Simulation summary

Compound; Space group; Method; Isotropic shear modulus [GPa]; Isotropic Young's modulus [GPa]; Isotropic Poisson's ratio; Elastic constant C11 [GPa]; Elastic constant C12 [GPa]; Elastic constant C13 [GPa]; expt.
LaRu4Sb12; Im-3; DFT (r2SCAN); 56.6; 144; 0.270; 208; 51.9; 51.9; C11 = 167.6 GPa (single crystal, 77 K, ultrasound)
YAG (Y3Al5O12); Ia-3d; HSEsol; 116; 291; 0.252; 349; 119; 119; shear modulus = 115.7 GPa (ceramic), Young's modulus = 290 GPa (garnet, ceramic, slight Al excess, contains alumina inclusions), Poisson's ratio = 0.25 (garnet, single crystal, laser rod material), C11 = 333 GPa (cubic), C12 = 113 GPa (cubic)